Simulation summary

Compound  Case  lab value  Method  Shear modulus (Hill average) [GPa]  Young's modulus (Hill average) [GPa]  Elastic constant C11 [GPa]  Elastic constant C12 [GPa]  Elastic constant C44 [GPa]  Poisson's ratio (Hill average)
zinc-blende HgTe  P = 2 GPa  HgTe (F-43m) at ambient pressure: shear modulus = 14.7 GPa, Young's modulus = 39.4 GPa (290 K, Hill average from single-crystal stiffnesses), C44 = 20.4 GPa (single crystal, 290 K), Poisson's ratio = 0.344 (isotropic average of measured elastic constants); HgTe (zinc blende, F-43m) at ambient pressure: C12 = 36.6 GPa (300 K); HgTe (zincblende, F-43m) at ambient pressure: C11 = 54.8 GPa (290 K)  DFT (PBEsol)  13.42  37.07  61.64  47.06  20.18  0.381